Measurements on LuH2 (Fm-3m) find a volume of 10.62 Å³/atom (diffraction). PBEsol gives cubic LuH2 a volume of 10 Å³ per atom.

r²SCAN predicts that a sheet of NbSSe (+2% biaxial strain in its plane) (remark: doubtful) has a work function of 6.0 eV.

LDA gives ScTaO4 (P-4m2) a volume of 10 Å³ per atom.

PET-OMat-S (machine-learned potential) predicts that Si3C2Ge (Pmm2) (+1.6% biaxial strain in the (010) plane, other dimensions held) has an energy relative to the unstrained cell of 5.929 meV/atom and a mean in-plane stress, positive in tension of 4.579 GPa.

PBEsol predicts that tetragonal ordered SrZr0.5Ti0.5O3 (P4/mmm) has a density of 5.255 g/cm³, a mean distance to the nearest neighbour of 2.142 Å, a lattice constant a of 5.664 Å, a lattice constant c of 4.041 Å and a mean distance from the Sr site to its 12 nearest neighbours of 2.841 Å.

PBE+D3(BJ) gives monoclinic ordered Hf0.5Zr0.5S2 (P2/m) ((100) in-plane biaxial strain of -1%) a lattice constant a of 5.764 Å, a lattice constant b of 3.586 Å, a lattice constant c of 6.206 Å, a density of 5.152 g/cm³, a mean distance to the nearest neighbour of 2.535 Å and a shortest distance from Hf to its first shell of neighbours of 2.531 Å.

LDA gives tetragonal barium manganese arsenide BaMn2As2 (I4/mmm) ((001) in-plane biaxial strain of +1%) a net moment of 0.0 μB per atom.

LDA predicts that tetragonal intermetallic AgIn2Bi2 (I4mm) has a calculated band gap of 0.0 eV.

PBE gives monoclinic ordered CuCd0.5Zn0.5O2 (Pm) (remark: doubtful: it includes the strain energy of another functional's geometry) an energy of formation of -0.7 eV per atom.

Measurements on PbHfO3 (Pbam) find a volume of 14.10 Å³/atom (100 K, diffraction). r²SCAN gives orthorhombic lead hafnium oxide PbHfO3 (Amm2) a volume of 14 Å³ per atom.

PBEsol predicts that cubic yttrium selenide YSe (Fm-3m) (in the YS lattice) has a density of states within about 0.2 eV of the Fermi level of 0.417 states/eV per atom and a mean Fermi velocity of 9.742 10⁵ m/s.

PBEsol predicts that cubic KNbO3 ((110) in-plane biaxial strain of -2.25%) has an energy relative to the unstrained cell of 15.99 meV/atom and a mean in-plane stress, positive in tension of -9.271 GPa.

PW91 predicts that cubic intermetallic TmCd (Pm-3m) (remark: doubtful: the average over energy may be far from the value at the Fermi level itself, and can even change the other way) has a density of states within about 0.2 eV of the Fermi level of 4.089 states/eV per atom, a mean Fermi velocity of 1.125 10⁵ m/s and a spin polarisation near the Fermi level of -84.88 %.

PBEsol gives monoclinic ordered Ta0.5Nb0.5W (P2/m) (+2% (001) biaxial strain, out-of-plane dimension fixed) a mean distance to the nearest neighbour of 2.777 Å, a shortest distance from W to its first shell of neighbours of 2.772 Å and a longest distance from W to its first shell of neighbours of 2.842 Å.

PBEsol gives monoclinic cobalt nickel silicide CoNiSi2 (P21) (-1.2% strain applied along the [100] axis) a volume of 11 Å³ per atom.

LDA gives hexagonal tin sulfide SnS (P-6m2) a lowest optical phonon at the zone centre (negative if imaginary) of -84.89 cm⁻¹.